Simulation summary

- tetragonal Ru2Si3: HSE06 calculated electronic band gap 0.98 eV; vs measured: band gap 0.44 eV (high-temperature, thermal gap)
- NiPbF6 in R-3, (10-10) face, d_slab = 6.0 Å: HISS calculated electronic band gap 4.31 eV
- Zr3Mn3Ge2Si, (10-10)-oriented film, thickness t ≈ 11 Å (ordered-cell indices), Ga substitution at the outermost Ge sites: r2SCAN calculated electronic band gap 0.00 eV
- Sn2Se3 in R-3c, (10-11) surface, 8.7 Å film: HSE06 calculated electronic band gap 0.00 eV
- Pt2Ni8Ga in C2/m, (110) surface, 3.5 Å film: HSE06 calculated electronic band gap 0.00 eV
- Ga4BAs4Sb in R3m, (11-20) face, d_slab = 3.9 Å: HSE06 calculated electronic band gap 2.14 eV
- YRh2Ga2 in P4/nmm, (100) face, d_slab = 8.4 Å: BLYP calculated electronic band gap 0.00 eV
- NaO2Br in P2_1/c, (010) face, d_slab = 11.3 Å: HSE06 calculated electronic band gap 3.72 eV
- LaNbO4 in Cmc2_1, (010) face, d_slab = 14.6 Å: HSEsol calculated electronic band gap 4.42 eV; vs measured: bulk LaNbO4 (monoclinic fergusonite, C2/c): band gap 4.35 eV (powder, UV-vis diffuse reflectance)
- orthorhombic CuGeO3: PBEsol+DMFT calculated electronic band gap 3.40 eV; vs measured: optical gap 3.5 eV (roughly, at an unstated temperature, from the absorption edge)
- HfRhPtIn in I-4m2, (100) face, d_slab = 6.3 Å: HSEsol+SOC calculated electronic band gap 0.00 eV
- UCoP2 in P4/nmm: PBEsol calculated electronic band gap 0.00 eV
- Cs2TlAs in Amm2, (010) face, d_slab = 5.6 Å: HSE06 calculated electronic band gap 0.87 eV
- ZrCoBC, (100)-oriented film, thickness t ≈ 10 Å (ordered-cell indices), Pt substitution at the outermost Co sites: r2SCAN calculated electronic band gap 0.00 eV
- NbIrCo in P6_3/mmc, (11-20) face, d_slab = 8.4 Å: PBEsol calculated electronic band gap 0.00 eV
- MnNi3 in P6_3/mmc, (0001) face, d_slab = 6.1 Å: HISS calculated electronic band gap 0.00 eV; vs measured: bulk MnNi3 (ordered fcc, Pm-3m): band gap 0 eV (metallic, no gap)
- La2AsSb in P6_3/mmc: HSE06 calculated electronic band gap 0.00 eV
- Au3Mg4 in Fmmm: HSE06 calculated electronic band gap 0.00 eV
- SnGeSi in Imma, (010) surface, 8.4 Å film, hydrogen-capped: PBEsol calculated electronic band gap 0.23 eV
- Cs2VF4 in I4/mmm: HSE06 (remark: not the ground state) calculated electronic band gap 3.18 eV
- ThNiSi in I4_1md, (110) face, d_slab = 5.7 Å: LDA calculated electronic band gap 0.00 eV
- SrMgZnGa2 in I-4m2, (100) face, d_slab = 6.5 Å: optB88-vdW calculated electronic band gap 0.00 eV
- Ta4CN in C2/m: HISS calculated electronic band gap 0.00 eV
- GeS in R3m, (11-20) face, d_slab = 7.5 Å: HSE06@PBE calculated electronic band gap 1.41 eV; vs measured: bulk GeS (Pnma): band gap 1.59 eV (single crystal, room-temperature absorption)